Calculated properties

[r2SCAN-L] niobium phosphide (NbP) (space group R3m): calculated bandgap = 0.00 eV; vs experimental value: NbP (I41md): band gap = 0 eV (a metal, no gap)
[rev-vdW-DF2] ZrSn3TeSe7 (space group Pm) (remark: doubtful: it includes the strain energy of another functional's geometry): E_form = -0.49 eV per atom
[DFT (PBEsol)] CsKPb2O3 (space group C2): aggregate compressional wave velocity VP = 2.289 km/s, vt (polycrystal) = 1.257 km/s, elastic Debye temperature θD = 144.4 K
[SevenNet-l3i5 (machine-learned potential)] In2GaAlSb4 (space group R3m): Voigt–Reuss–Hill shear modulus = 14.63 GPa, Young's modulus (Voigt–Reuss–Hill average) = 38.62 GPa, elastic constant C11 = 59.70 GPa, elastic constant C12 = 27.27 GPa, elastic constant C13 = 22.86 GPa, elastic constant C33 = 56.32 GPa
[PET-OMat-S (machine-learned potential)] Sr2CaSb2 (space group Cmc2_1) (remark: without LO-TO splitting): highest phonon wavenumber at q = 0 (without LO–TO splitting) = 211 cm^-1
[DFT (PBEsol)] AuCuIn2Te4 (space group I-42m), on the lattice of AgCuIn2Te4: min. optical phonon freq. at Γ (imag. as negative) = 31.62 cm^-1
[vdW-DF-cx] AlBNP (space group P3m1), at 10 GPa: cell volume per atom = 11.0 Å3/atom
[DFT (PBEsol)] InAl4AsSb4 (space group R3m), under uniaxial strain of +1.5% in the [11-20] direction, other dimensions fixed (remark: without LO-TO splitting): highest phonon wavenumber at q = 0 (without LO–TO splitting) = 344 cm^-1
[DFT (PBEsol)] Ba2SrCa7Mg2 (space group I4mm): cell volume per atom = 41.1 Å3/atom
[PET-MAD-S 1.6 (machine-learned potential)] T′-La2CuO4 (space group I4/mmm): min. optical phonon freq. at Γ (imag. as negative) = 113.6 cm^-1
[r2SCAN+rVV10] Lu4CNO2 (space group I4/mmm) (remark: doubtful: it includes the strain energy of another functional's geometry): E_form = -2.42 eV per atom
[GW (G0W0 from r2SCAN)] SbSe2S3F (space group P1), cell parameters taken from AsSe2S3F: calculated bandgap = 1.47 eV
[r2SCAN meta-GGA] Sc3TiIn4 (space group I4/mmm), cell parameters taken from LuSc3In4: ⟨dNN⟩ = 3.149 Å, ⟨dNN⟩ (Ti site, 12-fold coordination) = 3.190 Å
[r2SCAN meta-GGA] Ti4C3Si (space group Pmm2): E_form = -0.37 eV per atom
[DFT (PBEsol)] Ru3Pd3Ge2Si (space group Amm2): cell volume per atom = 14.2 Å3/atom
[r2SCAN meta-GGA] AuCu6Si (space group P-6m2): cell volume per atom = 12.4 Å3/atom